First-principles data

When Ti4GaC2S in P-6m2, #187 is calculated with r2SCAN+rVV10, the density of electronic states g(E) within roughly 0.2 eV on either side of the Fermi level is 0.274 states/eV per atom.
When Ga2B4As3Sb3 in P3m1, #156 (+1% equibiaxial strain in (0001)) is calculated with GGA-PBEsol, the strain energy per atom is 2.512 meV/atom and the average in-plane normal stress (+ tensile, − compressive) is 2.121 GPa.
When RuRhInSn in F-43m, #216 is calculated with HSE, the heat of formation is -0.40 eV atom⁻¹.
When CsMgSbBr6 in P312 (at 3 GPa) is calculated with BEEF-vdW, the cell volume per atom is 34.5 Å³ per atom.
When LaGdCo6B4 in P6/mmm, #191 is calculated with HISS, the density of electronic states g(E) within roughly 0.4 eV on either side of the Fermi level is 0.158 states/eV per atom, the spin polarisation near the Fermi level is 7.35 % and the largest on-site spin moment is 7.146 μB.
We ran EAM (force field) on NiAu3 in P4/mmm, #123 (-3% equibiaxial strain in (001)) (remark: without LO-TO splitting) and found that its ω_max(Γ) is 196 cm⁻¹.
We ran rVV10 on NbTe2 in R3m (remark: without LO-TO splitting) and found that its ω_max(Γ) is 224 cm⁻¹. When NbTe2 (monoclinic distorted 1T, C2/m) is measured, the highest zone-centre phonon is 254.1 cm⁻¹ (Raman spectroscopy).
When cubic perovskite BaMoO3 in Pm-3m is calculated with PBEsol+U (remark: without LO-TO splitting), the ω_max(Γ) is 562 cm⁻¹.